{"formula": "PbFe2ZrO6", "sg": "R3, no. 146", "xc": "HSEsol", "theoretical band gap [eV]": 2.73}
{"formula": "ZrHf5C6", "sg": "C2/m, no. 12", "xc": "r²SCAN", "near-Fermi-level density of states (DOS, window half-width ≈ 0.4 eV) [states/eV per atom]": 0.125}
{"formula": "Ge3Si5", "sg": "P3m1", "case": "+2.25% shear strain between [1-100] and [0001]", "xc": "PBEsol", "theoretical minimum direct band gap [eV]": 0.464}
{"formula": "PdRuSi", "sg": "P-62m, no. 189", "case": "-1% biaxial strain in the (0001) plane", "xc": "PBEsol", "magnetic moment [Bohr magnetons per atom]": 0.04}
{"formula": "Se", "sg": "P3121", "case": "+2% biaxial strain in the (0001) plane", "xc": "PBE+D3(BJ)", "remark": "doubtful", "static dielectric constant ε_0": 21.4, "experimental value": "unstrained Se (trigonal, P3121): static permittivity 8.5"}
{"formula": "ordered Ge0.25Si0.75O2", "sg": "Immm, no. 71", "xc": "PBEsol", "theoretical minimum direct band gap [eV]": 3.813}
{"formula": "orthorhombic nickel monogermanide", "xc": "LDA", "atomic volume [Å³/atom]": 12.8, "experimental value": "volume 13.40 Å³/atom (diffraction)"}
{"formula": "α-elemental gallium", "case": "+2% uniaxial strain along [010]", "xc": "PBEsol", "remark": "without LO-TO splitting", "top zone-centre optical mode [cm-1]": 236, "experimental value": "unstrained Ga (Cmce): highest zone-centre phonon 246 cm⁻¹ (Raman scattering)"}
{"formula": "Co5Ag2Cu", "sg": "P3m1", "xc": "PBE", "near-Fermi-level density of states (DOS, window half-width ≈ 0.2 eV) [states/eV per atom]": 0.798, "electron spin polarization in an energy window around E_F [%]": -59.93, "maximum spin magnetic moment on a single atom [Bohr magnetons]": 1.661}
{"formula": "Ti3CN2", "sg": "C2/m, no. 12", "case": "-1% biaxial strain in the (001) plane", "xc": "PBEsol", "longest C–X distance (X = first-shell neighbor) [angstrom]": 2.118, "strain along the (001) plane normal [%]": 0.616}
{"formula": "LaCuOSe (lanthanum copper oxyselenide)", "sg": "P4/nmm, no. 129", "case": "on the lattice of LaCuOTe", "xc": "PET-OMAD-S+D3(BJ) (machine-learned potential)", "remark": "doubtful: it relaxed to a cell whose proportions differ from the given one's by over 8%", "frequency of the lowest Γ-point optical mode (negative values denote imaginary frequencies) [cm-1]": -30.21}
{"formula": "Zn2SO", "sg": "Cm, no. 8", "case": "+3% shear strain between [001] and [100]", "xc": "PBE", "hole effective mass (harmonic mean over directions) [m₀]": 0.457}